Calculated properties

Ga2V2O7 [C2/m] by DFT (r2SCAN) => mean atomic volume 11.5 Å^3/atom
GdPdSb2 [P4/nmm] by DFT (PBEsol) => mean atomic volume 22.9 Å^3/atom
Ba2AgLiTe2F2 [P-4m2] by PET-MAD-S 1.6 (machine-learned potential) => mean atomic volume 24.9 Å^3/atom
ordered Cd0.6Zn0.4S [C2] by PET-OMat-S+D3(BJ) (machine-learned potential) => mean atomic volume 22.7 Å^3/atom
Nb3W2Mo2 [Fmmm] by DFT (PBEsol) => mean atomic volume 16.3 Å^3/atom
AgAlTeSe [I212121] by DFT (r2SCAN) => mean atomic volume 27.4 Å^3/atom
KBiS2 [P-3m1] by DFT (r2SCAN) => mean atomic volume 27.6 Å^3/atom [experimental value: KBiS2 (R-3m): volume = 27.18 Å³/atom (293 K, diffraction)]
Zr3Ir2PdAl3 [P-62m] by DFT (PBEsol) => mean atomic volume 17.1 Å^3/atom
ordered In0.5Al0.5P0.75As0.25 [Cm] by DFT (r2SCAN) => mean atomic volume 23.6 Å^3/atom
Ta10W [C2/m] by PET-MAD-S 1.6 (machine-learned potential) => mean atomic volume 17.9 Å^3/atom
ordered HfS0.5Se1.5 [P2/m] by rVV10 => mean atomic volume 25.1 Å^3/atom
Mg4HgPbSe4Te2 [Cm] by DFT-LDA => mean atomic volume 30.0 Å^3/atom